Task: estimate the PET-MAD-S 1.6 (machine-learned potential) result for HfAs (space group Cmcm).
Answer: average volume per atom 19 Å3/atom

Task: estimate the vdW-DF3-opt2 result for cubic Ti4Rh4AsP3 (space group P-43m).
Answer: average volume per atom 16 Å3/atom

Task: estimate the GGA-PBEsol result for CaMg4Ge3 (space group P4/mmm).
Answer: average volume per atom 22 Å3/atom

Task: estimate the r²SCAN result for rhombohedral Zr3C2 (space group R-3m).
Answer: average volume per atom 16 Å3/atom

Q: What does GGA-PBEsol give for hexagonal Yb5Si3 (space group P63/mcm)?
A: The average volume per atom is 24 Å3/atom.

Task: estimate the r²SCAN result for Rb2AlInBi2H2 (space group Pm).
Answer: average volume per atom 30 Å3/atom

Q: What does GGA-PBEsol give for trigonal Ba2CaRuFe2O9 (space group P-3m1)?
A: The average volume per atom is 12 Å3/atom.

Q: What does r²SCAN give for Ag5Sn (space group R32)?
A: The average volume per atom is 18 Å3/atom.

Q: What does MACE-MPA-0 (machine-learned potential) give for monoclinic Cd6Zn4Se2Te5S3 (space group Pm)?
A: The average volume per atom is 29 Å3/atom.

Task: estimate the GGA-PBEsol result for rhombohedral Sc2Rh4ZnSn (space group R-3m).
Answer: average volume per atom 15 Å3/atom

Task: estimate the MACE-MPA-0 (machine-learned potential) result for BaAg2Al (space group P63/mmc).
Answer: average volume per atom 27 Å3/atom

Task: estimate the r²SCAN result for Ga2BAs2Sb (space group Imm2).
Answer: average volume per atom 21 Å3/atom

Q: What does PET-MAD-S 1.6 (machine-learned potential) give for monoclinic Ca2Au2MgZn3Ga2 (space group C2)?
A: The average volume per atom is 20 Å3/atom.

Q: What does GGA-PBEsol give for triclinic NbCrPt14 (space group P-1)?
A: The average volume per atom is 15 Å3/atom.

In experiments on PbSe (Fm-3m), the volume is 28.67 Å³/atom (298 K, diffraction).
Task: estimate the PET-OMAD-S (machine-learned potential) result for hexagonal lead selenide (space group P63/mmc).
Answer: average volume per atom 29 Å3/atom

Q: What does GGA-PBEsol give for tetragonal ScAsS4 (space group I-4) (remark: doubtful: it relaxed to a cell whose proportions differ from the given one's by over 8%)?
A: The average volume per atom is 23 Å3/atom.

Task: estimate the PET-OMat-S (machine-learned potential) result for monoclinic ZnIn2Se3S (space group Cm).
Answer: average volume per atom 27 Å3/atom

Q: What does HSE give for monoclinic Ti4Ge2SnPb (space group P2/m)?
A: The average volume per atom is 19 Å3/atom.

Q: What does BEEF-vdW give for hexagonal Li3AgGa2Al3 (space group P-62m)?
A: The average volume per atom is 16 Å3/atom.

Experimentally, CaPtGe (Pnma) has a volume of 19.59 Å³/atom (diffraction).
Task: estimate the r²SCAN result for cubic CaPtGe (space group P213).
Answer: average volume per atom 22 Å3/atom

Q: What does r²SCAN+rVV10 give for monoclinic Zr8Ir3Rh3Co2 (space group Cm)?
A: The average volume per atom is 18 Å3/atom.

Q: What does GGA-PBEsol give for rhombohedral LiFePb2O6 (space group R3)?
A: The average volume per atom is 11 Å3/atom.

In experiments on SiO2 (P63/mmc), the volume is 15.23 Å³/atom (diffraction).
Task: estimate the rigid-ion Morse (force field) result for beta-tridymite silica.
Answer: average volume per atom 17 Å3/atom

Experiment gives NaS (R-3m) a volume of 26.23 Å³/atom (diffraction).
Q: What does optB88-vdW give for NaS (space group I4/mmm)?
A: The average volume per atom is 29 Å3/atom.

Q: What does GGA-PBEsol give for monoclinic Fr4HgAsP (space group P21/m) (remark: doubtful: it relaxed to a cell whose proportions differ from the given one's by over 8%)?
A: The average volume per atom is 46 Å3/atom.

Task: estimate the GGA-PBEsol result for Ca2Ir2In (space group P4/mbm).
Answer: average volume per atom 21 Å3/atom

Q: What does GGA-PBEsol give for rhombohedral Mg3Zn3Se5O (space group R32)?
A: The average volume per atom is 21 Å3/atom.

Q: What does GGA-PBEsol give for tetragonal Fe3Co2 (space group P4/mmm)?
A: The average volume per atom is 11 Å3/atom.

Q: What does EAM (force field) give for monoclinic Ti8CoNi3 (space group C2/m)?
A: The average volume per atom is 15 Å3/atom.

Q: What does GGA-PBEsol give for tetragonal La4CoBi2 (space group I4/mmm)?
A: The average volume per atom is 31 Å3/atom.

Task: estimate the PBEsol+D3(BJ) result for trigonal As2PS6 (space group P-31m).
Answer: average volume per atom 18 Å3/atom

Q: What does BLYP give for ScAu4 (space group I4/m)?
A: The average volume per atom is 19 Å3/atom.